First-principles data

At the PBEsol level, a Cu(Zn) center in ilmenite-type zinc metastannate (on 1 of 8 sublattice sites) shows a total magnetic moment per cell of 0.998 μ_B and a highest spin moment of any atom of 0.623 μ_B. At the LDA level, Zr2Ge2PCl (space group P4mm) shows a DOS within ~0.4 eV of EF of 0.233 states/eV per atom. According to r2SCAN, a neutral V(Si) center in PtPdSi (space group I-4m2) (24-atom supercell) has a mean outward NN displacement Δr around the defect of -0.027 Å and a largest host-atom relaxation distance of 0.080 Å. At the r²SCAN+D3(BJ) level, an As(Se) center (site 4 of 4) in ordered ZrS0.5SeTe0.5 (space group P3m1) (on 1 of 12 sublattice sites) shows an a of 3.742 Å, a unit-cell edge length c of 25.98 Å, an average of the 3 shortest interatomic distances from the doping site of 2.617 Å and a relative variation of the volume per atom of 0.308 %. According to PBEsol, LuSc2N3(10-10) (space group P-3m1) (slab thickness = 5.6 Å) has a γ_surf of 3.37 J/m^2. At the AM05 level, the (110) surface of RuFe2Ni (space group P4/mmm) (6.3 Å film) shows a DOS within ~0.2 eV of EF of 1.711 states/eV per atom, a spin polarization ratio near the Fermi energy of -12.57 % and a highest spin moment of any atom of 3.012 μ_B. At the PBEsol level, a neutral N(i) center in wurtzite aluminum nitride (space group P63mc) (Al-rich limit, 48-atom supercell) shows a formation enthalpy of 7.55 eV. At the PW91 level, TiNbGe4 (space group F222) (remark: doubtful: it includes the strain energy of another functional's geometry) shows a ΔEf of -0.34 eV per atom. According to PBE+D3, a Pb(Sn) center in KSnO3 (space group P4mm) (25% Pb doping) (remark: doubtful) has a DOS within ~0.4 eV of EF of 0.762 states/eV per atom. According to vdW-DF, a (110) film of nickel monoaluminide (NiAl) (≈12-Å-thick layer) has a vacuum work function of 4.58 eV. According to PBE+D3, hcp cadmium(10-10) (space group P63/mmc) (slab thickness = 5.1 Å) has a DOS within ~0.4 eV of EF of 0.416 states/eV per atom. At the WC level, 1T-nickel ditelluride(10-10) (slab thickness = 16.6 Å) (remark: doubtful: it includes the strain energy of another functional's geometry) shows a γ_surf of 0.73 J/m^2. At the HSE06 level, S substituting for Se in a sheet of HfZr2Se6 (1 in 24) shows a calculated largest Eg near the Fermi energy of 1.100 eV and a calculated energy separation between the highest filled and lowest empty states of 1.100 eV. According to LDA, a (001) film of Pt (about 10 Å thick, with Cu for the outermost Pt) (remark: doubtful) has a DOS within ~0.2 eV of EF of 1.265 states/eV per atom. According to PBE, a neutral Ga interstitial in InGa3AlAs5 (space group Cm) (30-atom cell) (remark: doubtful) has a total magnetic moment per cell of 0.271 μ_B and a highest spin moment of any atom of 0.014 μ_B. At the LDA level, a sheet of shcherbinaite (vanadium pentoxide) (2 monolayers) shows a calculated band gap of 1.83 eV. Experiment gives bulk V2O5 (orthorhombic layered (Pmmn)) an optical gap of 2.38 eV (optical reflectance). At the PBEsol level, ordered Mg0.25Zn0.25Cd0.5O (space group Amm2) shows a K0 of 118 GPa. At the HSE06 level, a neutral V(O) center (4-fold site) in ordered Hf0.5Zr0.25Ti0.25O2 (space group P-42m) (24-atom supercell) shows a calculated largest Eg near the Fermi energy of 2.951 eV and a calculated energy separation between the highest filled and lowest empty states of 1.955 eV. At the PBEsol level, a neutral Cu interstitial in RbTiPBr2 (space group P-6m2) (35-atom cell) shows a largest host-atom relaxation distance of 0.238 Å. According to PW91, ordered Li9Si1.5Ge2.5 (space group P3m1) has a mean atomic volume of 15.6 Å^3/atom. According to PBEsol, the (100) surface of LuNi2B2C (space group I4/mmm) (7.0 Å film) has a DOS within ~0.2 eV of EF of 0.524 states/eV per atom. At the PBEsol level, a (11-20) film of hafnium diboride (HfB2) (t ≈ 8 Å, outermost Hf atoms replaced with Mg) shows an average nearest-neighbor distance ⟨dNN⟩ of 1.952 Å, a thickness between the outermost atoms of 6.472 Å and a substituent–host nearest-neighbor distance in the film of 2.552 Å. According to r2SCAN, the (110) surface of InAlGaAs3 (space group C2221) (16.5 Å film) has an electron affinity of 4.32 eV. At the PBE0 level, a Sb(Mg) center in chalcopyrite MgSnAs2 (on 1 of 8 sublattice sites) (remark: doubtful) shows a total magnetic moment per cell of 1 μ_B. At the vdW-DF2 level, ordered W0.5Mo0.5O3 (space group Pmn21) shows a harmonic average of the effective mass of holes over crystal directions of 1.864 m_0. According to PBE, a neutral V(Ti) center in ordered Zr0.5Ti0.5O2 (space group Pmc21) (24-atom supercell) has a total magnetic moment per cell of 2 μ_B and a highest spin moment of any atom of 0.828 μ_B. According to r²SCAN+D3(BJ), a sheet of TaWS2Te2 (space group Cm) (2 layers) has an average nearest-neighbor distance ⟨dNN⟩ of 2.530 Å, a thickness between the outermost atoms of 9.848 Å and a mean interlayer distance of 6.474 Å. According to PET-OMat-S (machine-learned potential), Ba2N (space group R-3m) has a ΔEf of -0.44 eV per atom. According to rigid-ion Morse (force field), the (110) face of magnesium oxide (MgO) (space group F-43m) (slab thickness = 6.5 Å) has a γ_surf of 1.28 J/m^2. In experiments on MgO (Fm-3m), the mean surface energy is 1 J/m² (298 K, in vacuum or inert gas). According to rev-vdW-DF2, BiSeI (space group Pnma) has a mean atomic volume of 34.2 Å^3/atom. Measurements on it find a volume of 32.34 Å³/atom (293 K, diffraction). According to rSCAN, Cu3TaSeS3 (space group R3m) has an average electron effective mass of 1.17 m_0. At the r2SCAN level, ordered Si0.5Ge0.25Sn0.25(11-20) (space group R3m) (4.1 Å slab, dangling bonds saturated with H) shows an electron affinity of 2.84 eV.